Simulation summary

We ran EAM (force field) on Pd2AgAu (space group P2/m) (remark: without LO-TO splitting) and found that its maximum zone-center phonon frequency (no LO-TO splitting) is 197 cm⁻¹.
When MoRh3Al2 (space group P4/mmm) is calculated with GGA-PBEsol (remark: without LO-TO splitting), the maximum zone-center phonon frequency (no LO-TO splitting) is 387 cm⁻¹.
When CrCoNi2 (space group P4/mmm) (at the lattice parameters of CrCoPt2) is calculated with HSE (remark: without LO-TO splitting), the maximum zone-center phonon frequency (no LO-TO splitting) is 233 cm⁻¹.
We ran SevenNet-0 (machine-learned potential) on RbAcS2 (space group P63/mmc) (remark: without LO-TO splitting) and found that its maximum zone-center phonon frequency (no LO-TO splitting) is 237 cm⁻¹.
When KSrSb (space group P63/mmc) is calculated with PET-OMAD-S (machine-learned potential) (remark: without LO-TO splitting), the maximum zone-center phonon frequency (no LO-TO splitting) is 144 cm⁻¹.
We ran HSE on Ca2CdNSb (space group P4/mmm) (on the lattice of Ca2ZnNSb) (remark: without LO-TO splitting) and found that its maximum zone-center phonon frequency (no LO-TO splitting) is 792 cm⁻¹.
We ran MACE-MPA-0 (machine-learned potential) on GeSe2 (space group Pa-3) (at the lattice parameters of PbSe2) (remark: without LO-TO splitting) and found that its maximum zone-center phonon frequency (no LO-TO splitting) is 210 cm⁻¹.
We ran GGA-PBEsol on ScAgTe2 (space group P-421m) (remark: without LO-TO splitting) and found that its maximum zone-center phonon frequency (no LO-TO splitting) is 201 cm⁻¹.
When CdPSeS2 (space group C2/m) is calculated with rVV10 (remark: without LO-TO splitting), the maximum zone-center phonon frequency (no LO-TO splitting) is 522 cm⁻¹.
We ran GGA-PBEsol on 3R-CuInO2 (remark: without LO-TO splitting) and found that its maximum zone-center phonon frequency (no LO-TO splitting) is 661 cm⁻¹. Experimentally, it has a highest zone-centre phonon of 678 cm⁻¹ (3-layer polytype, powder, Raman).
We ran GGA-PBEsol on AlZrSiN (space group P63mc) (remark: without LO-TO splitting) and found that its maximum zone-center phonon frequency (no LO-TO splitting) is 516 cm⁻¹.
We ran HSE on Cu2HgSiS4 (space group Pc) (shear strain of +4.5% between the [001] and [010] directions) (remark: without LO-TO splitting) and found that its maximum zone-center phonon frequency (no LO-TO splitting) is 525 cm⁻¹.
When montroydite (HgO) (space group Pnma) (+2% equibiaxial strain in (001)) is calculated with PBEsol+D3(BJ) (remark: doubtful: it relaxed to a cell whose proportions differ from the given one's by over 8%; without LO-TO splitting), the maximum zone-center phonon frequency (no LO-TO splitting) is 474 cm⁻¹.
We ran GGA-PBEsol on Cs2AgCl (space group Cmcm) (remark: without LO-TO splitting) and found that its maximum zone-center phonon frequency (no LO-TO splitting) is 136 cm⁻¹.
When AgPtCu (space group P4/nmm) (at the lattice parameters of CoPtCu) is calculated with MACE-MPA-0 (machine-learned potential) (remark: without LO-TO splitting), the maximum zone-center phonon frequency (no LO-TO splitting) is 296 cm⁻¹.
When BaPt2Zn2 (space group I4/mmm) (at 1 GPa) is calculated with CHGNet 0.3.0 (machine-learned potential) (remark: without LO-TO splitting), the maximum zone-center phonon frequency (no LO-TO splitting) is 146 cm⁻¹.
When SICl (space group P1) (on the lattice of SeICl) is calculated with HSE06+D3 (remark: without LO-TO splitting), the maximum zone-center phonon frequency (no LO-TO splitting) is 507 cm⁻¹.
When Pt2Al (space group I4/mmm) is calculated with GGA-PBEsol (remark: without LO-TO splitting), the maximum zone-center phonon frequency (no LO-TO splitting) is 352 cm⁻¹.
When InB3As2Sb2 (space group P-4m2) is calculated with HSE (remark: without LO-TO splitting), the maximum zone-center phonon frequency (no LO-TO splitting) is 630 cm⁻¹.
We ran GGA-PBEsol on Ca2Ni4B4ON (space group Cmmm) (remark: without LO-TO splitting) and found that its maximum zone-center phonon frequency (no LO-TO splitting) is 1261 cm⁻¹.
When W2Mo2S7Se (space group P3m1) (+0.75% equibiaxial strain in (0001)) is calculated with HSE06+D3(BJ) (remark: without LO-TO splitting), the maximum zone-center phonon frequency (no LO-TO splitting) is 498 cm⁻¹.
When MgCd3Te4 (space group P3m1) (-1% uniaxial strain along [1-100]) is calculated with r²SCAN (remark: without LO-TO splitting), the maximum zone-center phonon frequency (no LO-TO splitting) is 259 cm⁻¹.
We ran HSE06+D3(BJ) on Al4Se3S3 (space group Cm) (-0.5% uniaxial strain along [001]) (remark: without LO-TO splitting) and found that its maximum zone-center phonon frequency (no LO-TO splitting) is 526 cm⁻¹.
When InGa3Sb3As (space group Pmm2) (uniaxially strained by -0.75% along [100]) is calculated with r²SCAN (remark: without LO-TO splitting), the maximum zone-center phonon frequency (no LO-TO splitting) is 238 cm⁻¹.
We ran r²SCAN on SrCa4CdSe6 (space group C2/m) ((010) in-plane biaxial strain of -3.6%, no out-of-plane cell relaxation) (remark: without LO-TO splitting) and found that its maximum zone-center phonon frequency (no LO-TO splitting) is 255 cm⁻¹.
We ran SOGGA on Al7In (space group Fm-3m) (remark: without LO-TO splitting) and found that its maximum zone-center phonon frequency (no LO-TO splitting) is 299 cm⁻¹.
We ran MACE-MPA-0 (machine-learned potential) on CsLiSe (space group P-6m2) (remark: without LO-TO splitting) and found that its maximum zone-center phonon frequency (no LO-TO splitting) is 322 cm⁻¹.
When SnO2 (space group P-3m1) is calculated with r²SCAN+D3(BJ) (remark: without LO-TO splitting), the maximum zone-center phonon frequency (no LO-TO splitting) is 520 cm⁻¹. Experiment gives SnO2 (rutile, P42/mnm) a highest zone-centre phonon of 779.2 cm⁻¹ (powder, Raman).
We ran GGA-PBEsol on Ca4Au2BiP (space group P2/m) (remark: without LO-TO splitting) and found that its maximum zone-center phonon frequency (no LO-TO splitting) is 228 cm⁻¹.
When Rb2Se (space group Fdd2) (at the lattice parameters of Cs2Se) is calculated with HSE (remark: without LO-TO splitting), the maximum zone-center phonon frequency (no LO-TO splitting) is 99 cm⁻¹.
When Lu2OSeF2 (space group R-3m) (+2% equibiaxial strain in (11-20)) is calculated with r²SCAN (remark: without LO-TO splitting), the maximum zone-center phonon frequency (no LO-TO splitting) is 527 cm⁻¹.
We ran GGA-PBEsol on Ba2NiHg (space group R3m) (at the lattice parameters of Ba2NiZn) (remark: without LO-TO splitting) and found that its maximum zone-center phonon frequency (no LO-TO splitting) is 208 cm⁻¹.